Simulation summary

[DFT (PBE)] Na2HgGeO4 in Pmm2, orthorhombic, pressurized to 4.5 GPa: volume per atom = 12.0 Å³/atom
[PET-MAD-S 1.6 (machine-learned potential)] CdHgSe2 in P-4m2: volume per atom = 29.3 Å³/atom
[r2SCAN meta-GGA] Cs3FBr2 in P-6m2, hexagonal: volume per atom = 40.7 Å³/atom
[PET-OMat-S (machine-learned potential)] orthorhombic La2Ti2O7 in Cmc2_1, orthorhombic, (001)-plane biaxial strain: -1.5%: volume per atom = 12.9 Å³/atom [measured: unstrained La2Ti2O7 (P21): volume = 12.65 Å³/atom (diffraction)]
[PET-OMat-S (machine-learned potential)] MgZnSn4O10 in Amm2, orthorhombic, (001)-plane biaxial strain: +2%: volume per atom = 13.9 Å³/atom
[DFT (PBE)] PtPdSi2 in Cc, monoclinic: volume per atom = 15.4 Å³/atom
[GFN1-xTB (tight binding)] SnSi4C5 in R3m, rhombohedral, (0001)-plane biaxial strain: +3%: volume per atom = 12.2 Å³/atom
[GFN1-xTB (tight binding)] Al4PAs3 in Amm2, orthorhombic: volume per atom = 21.5 Å³/atom
[DFT (PBEsol)] Sn4Ge2Se3Te3 in P2/m, monoclinic, pressurized to 2 GPa: volume per atom = 26.0 Å³/atom
[r2SCAN meta-GGA] AgPb in Pm-3m, cubic: volume per atom = 23.8 Å³/atom
[DFT (PBE)] YGaAs2 in P3m1, trigonal, pressurized to 4 GPa: volume per atom = 27.1 Å³/atom
[DFT (PBEsol)] ScAlAs2 in P3m1, trigonal, pressurized to 4 GPa: volume per atom = 24.1 Å³/atom
[GFN1-xTB (tight binding)] WSe3 in P6/mmm: volume per atom = 31.9 Å³/atom
[DFT (PBE)] MgAl2HfO6 in Imm2, orthorhombic: volume per atom = 9.8 Å³/atom
[DFT (PBEsol)] tetragonal rutile SnO2: volume per atom = 12.2 Å³/atom [measured: volume = 11.92 Å³/atom (diffraction)]
[DFT (PBEsol)] GaIn5N6 in P3m1, trigonal, +2.4% [0001] uniaxial strain: volume per atom = 15.0 Å³/atom
[DFT (PBE)] WTiO4 in Cmmm, +1% uniaxial strain along [001]: volume per atom = 11.0 Å³/atom
[MEAM (force field)] NiAl3 in P-6m2, hexagonal (remark: doubtful: it relaxed to a cell whose proportions differ from the given one's by over 8%): volume per atom = 14.7 Å³/atom
[DFT (PBEsol)] SnSi2O6 in C2, monoclinic, (001)-plane biaxial strain: +0.75%: volume per atom = 14.3 Å³/atom
[EAM (force field)] Co4FePt3 in I4/mmm, tetragonal, (001)-plane biaxial strain: +3%: volume per atom = 12.3 Å³/atom
[DFT (PBE)] Pb2SnTiO6 in Pmm2, orthorhombic: volume per atom = 13.8 Å³/atom
[DFT (PBEsol)] MgZn3O4 in Cm, monoclinic: volume per atom = 11.9 Å³/atom
[PET-OMAD-S+D3(BJ) (machine-learned potential)] HfCl4 in P2/c, +0.5% uniaxial strain along [001]: volume per atom = 25.5 Å³/atom [measured: unstrained HfCl4 (P2/c): volume = 27.35 Å³/atom (diffraction)]
[PET-MAD-S 1.6 (machine-learned potential)] Ag3Cu3Bi2 in Pmm2, +3% biaxial strain in the (001) plane: volume per atom = 18.8 Å³/atom
[LAK] Pb2GeSi5 in Cmm2, orthorhombic: volume per atom = 25.8 Å³/atom
[PET-OMat-S (machine-learned potential)] Hf2N in P4_2/mnm, tetragonal: volume per atom = 15.5 Å³/atom
[DFT (PBEsol)] Pb2BiVO6 in P4/mmm, at 12 GPa (remark: not the ground state): volume per atom = 12.9 Å³/atom [measured: Pb2BiVO6 (Pc) at ambient pressure: volume = 16.36 Å³/atom (diffraction)]
[DFT (PBEsol)] PdNiAu2Sn4 in P-3m1, +1.2% biaxial strain in the (0001) plane: volume per atom = 20.3 Å³/atom
[PET-OMat-S+D3(BJ) (machine-learned potential)] cubic Cs2AgInCl6, pressurized to 1 GPa: volume per atom = 28.1 Å³/atom [measured: Cs2AgInCl6 (Fm-3m) at ambient pressure: volume = 28.68 Å³/atom (213 K, diffraction)]
[SevenNet-0 (machine-learned potential)] Cd2STe in P3m1, trigonal: volume per atom = 31.1 Å³/atom
[DFT (PBE)] KFe2PBr in I4mm, tetragonal, pressurized to 2 GPa: volume per atom = 19.7 Å³/atom
[DFT (PBEsol)] SrZrO3 in Pnma: volume per atom = 13.7 Å³/atom [measured: volume = 13.79 Å³/atom (diffraction)]